DFT results

crystal; symmetry; case; method; remark; result; experimental value
VSSe; #156; bromine dopant on a selenium site (site 3 of 4), 25% Br-doped; r2SCAN; -; "density of states within about 0.4 eV of the Fermi level 0.240 states/eV per atom; spin polarisation near the Fermi level -28.63 %; net spin moment of the cell 2.842 μB; largest spin moment on one atom 1.044 μB"; -
WZ AlAs; -; neutral arsenic self-interstitial, supercell size: 36 atoms; PBE; -; largest shift of a host atom 1.392 Å; -
RuIr2NiSi8; #65; -; PBEsol; -; calculated band gap 0.00 eV; -
In2PSb; #156; sulfur dopant on an antimony site, 25% S-doped; PBE; doubtful; density of states within about 0.4 eV of the Fermi level 0.200 states/eV per atom; -
GeSi5N8; Pm; O substituting for N (site 6 of 8), 1 in 16; r2SCAN; doubtful: it includes the strain energy of another functional's geometry; substitution energy 1.30 eV; -
CdZn4Se3Te2 (11-20); #160; slab thickness = 6.2 Å; PBEsol; -; "mean distance to the nearest neighbour 2.479 Å; distance between the film's outermost nuclei 5.124 Å; shortest distance between two atoms 2.383 Å"; -
GeSiO4 (100); #31; slab thickness = 6.9 Å; PBEsol; -; electron affinity 5.57 eV; -
GeCrTe3; -; neutral missing chromium atom in a sheet, supercell size: 30 atoms; PBEsol; -; work function 5.08 eV; -
In2Ga4SeS5; #8; two-dimensional structure, thickness 1 layer; PBEsol+D3(BJ); doubtful; electron affinity 4.22 eV; -
MgSc2Se4; #141; chlorine dopant on a selenium site, 1 out of 16; PBEsol; -; "calculated widest gap near the Fermi level 1.074 eV; calculated gap between filled and empty levels 0.000 eV"; undoped MgSc2Se4 (Fd-3m): band gap 2.3 eV (powder, optical absorption)
Si3C2Ge; Pmm2; neutral Si vacancy (site 2 of 4), 24-atom cell; WC; -; density of states within about 0.4 eV of the Fermi level 0.185 states/eV per atom; -
rutile TiO2 (001); #136; slab thickness = 7.4 Å; PBE+U; -; ionization energy 5.61 eV; ionisation energy 7.36 eV (single crystal, (001) face, photoelectron spectroscopy)
BiSb3SeTe5; #8; -; PET-MAD-S 1.6+D3(BJ) (machine-learned potential); without LO-TO splitting; top optical phonon 177 cm-1; -
GeSi4C; #156; -; PBEsol; -; "elastic constant C33 248.2 GPa; elastic constant C44 54.36 GPa; Poisson's ratio (Hill average) 0.275; Vickers hardness (empirical estimate) 7.728 GPa; longitudinal speed of sound in a polycrystal 7.158 km/s; transverse speed of sound in a polycrystal 3.987 km/s"; -
HfNI; -; neutral Hf vacancy in a sheet, under -2% of biaxial strain in its plane, 24-atom cell; revPBE; doubtful: the moment doesn't fit the electron count, so bands are partly filled on this k-mesh; "net spin moment of the cell 1.639 μB; largest spin moment on one atom 0.405 μB"; -
HfZrO4 (010); #11; slab thickness = 7.1 Å; LDA; -; electron affinity 2.63 eV; -
SnPtTe4; #10; -; rev-vdW-DF2; -; density of states within about 0.4 eV of the Fermi level 0.406 states/eV per atom; -
ZrTiNbN3 (010); #44; slab thickness = 6.6 Å; PBE; -; density of states within about 0.2 eV of the Fermi level 0.397 states/eV per atom; -
InGaSb2 (11-20); #156; slab thickness = 6.7 Å; PBE; -; ionization energy 4.87 eV; -
epsilon-Ti2N (001); -; slab thickness = 6.0 Å; PBE; -; work function 2.87 eV; -
Bi2InSbS2Te4; -; magnesium dopant on a bismuth site (site 2 of 2) in a sheet, 1 out of 4; r2SCAN; -; "lattice constant a 4.264 Å; lattice constant b 7.213 Å; height between the outermost atoms 6.981 Å; mean distance from the doped site to its 6 nearest neighbours 2.914 Å; change in area per atom -0.931 %"; -
SnGeSi3; #160; aluminum dopant on a silicon site (site 2 of 6), 1 out of 18; rev-vdW-DF2; doubtful; density of states within about 0.4 eV of the Fermi level 0.104 states/eV per atom; -
GaAl2As3 (100); #44; slab thickness = 10.2 Å; LDA; -; electron affinity 4.46 eV; -
In3PAsSb; #156; -; SevenNet-0 (machine-learned potential); -; volume 30.7 Å³/atom; -
Ti2Ta2NbVSi12; #5; -; r2SCAN; -; volume 14.0 Å³/atom; -
CuZnS2; #156; -; PET-MAD-S 1.6 (machine-learned potential); -; elastic constant C44 20.68 GPa; -
KAg2SbS4; #121; cadmium dopant on a silver site, 1 out of 8; PBE; -; "lattice constant a 6.801 Å; lattice constant c 9.308 Å; mean distance from the doped site to its 4 nearest neighbours 2.609 Å; change in volume per atom 1.285 %"; -
Si2GeSn (11-20); #156; film thickness: 8.2 Å, termination: H; r2SCAN; -; "distance between the film's outermost nuclei other than H 6.309 Å; shortest distance between two atoms other than H 2.357 Å"; -
TaNb3Ru4; -; (010) film, about 12 Å thick (on the ordered crystal's own axes), with Ti for the outermost Nb; PBEsol; -; "mean distance to the nearest neighbour 2.614 Å; height between the outermost atoms 11.43 Å; distance from a replaced site to the nearest atom of the rest of the film 2.502 Å"; -
TiAl4; #71; neutral hydrogen interstitial, Al-rich limit, 35-atom supercell; PBE; -; defect formation energy 0.02 eV; -
TaNbP2 (100); #44; slab thickness = 6.6 Å; LDA; -; calculated band gap 0.00 eV; -
InBiGaAlSb4; I-4; -; LDA; -; calculated band gap 0.00 eV; -